Calculated properties

The (010) surface of TiTaO4 (space group Cmmm) (10.1 Å film) was studied in PBEsol, where its work function Φ equals 4.2 eV.
Within EAM (force field), the (0001) face of hcp iron (3.8 Å thick layer) is found to have a surface energy per unit area of 2.3 J/m^2. Experimentally, Fe (Im-3m) has a mean surface energy of 2.1 J/m² (generally measured just below the melting point).
Within r2SCAN, a free-standing 2D crystal of Sb$_{2}$AsPO$_{8}$ is found to have a m$_{e}$* of 1.01 m_0.
Within LDA, a free-standing 2D crystal of 2H-tungsten ditelluride (space group No. 194) (1 layer thick) is found to have a m$_{e}$* of 0.32 m_0.
A sheet of ScNbPS2 (space group R3m) (3 layers) was studied in PBE+D3(BJ), where its average nearest-neighbour interatomic distance equals 2.484 angstrom, its geometric thickness (center to center of the outermost atoms) equals 23.64 angstrom and its average interlayer spacing equals 8.768 angstrom.
Within r2SCAN, Nb substituting for Hf (next to 1 S and 5 Se) in a sheet of Hf2ZrS2Se4 (1 in 6) (remark: doubtful) is found to have a net spin magnetisation per cell of 1 Bohr magnetons and a maximum local spin moment of 0.468 Bohr magnetons.
A neutral In vacancy (next to 4 As) in In3NAs2 (space group P3m1) (24-atom cell, from the pure elements) was studied in LDA (remark: doubtful), where its formation energy equals 2.0 eV.
The (001) face of monoclinic SnGeO$_{4}$ (space group No. 14) (7.4 Å thick layer) was studied in rigid-ion Morse (force field), where its surface energy per unit area equals 2.2 J/m^2.
The (010) surface of FeB-type YNi (space group Pnma) (8.2 Å film) was studied in PBEsol, where its average nearest-neighbour interatomic distance equals 2.545 angstrom, its slab thickness d between the centres of the outermost atoms equals 6.021 angstrom and its closest atom–atom distance equals 2.350 angstrom.
Within PBEsol, cubic perovskite cesium cadmium chloride is found to have a unit-cell edge length a of 5.209 angstrom, a crystal density of 4.133 g/cc, an average nearest-neighbour interatomic distance of 2.820 angstrom and a mean Cs–neighbor distance (12 nearest neighbors) of 3.683 angstrom. Experimentally, CsCdCl3 (Pm-3m) has a = 5.2 Å (diffraction). Experimentally, CsCdCl3 (P63/mmc) has a density of 3.96 g/cm³ (single crystal, measured density).
Within PBE, a (111) slab of InSc$_{3}$ (approximately 8 Å thick, with Mg on the outermost In sites) is found to have a work function Φ of 3.1 eV.
Within RPBE, the (110) face of cubic MoNb (space group No. 221) (11.4 Å thick layer) is found to have a work function Φ of 4.0 eV.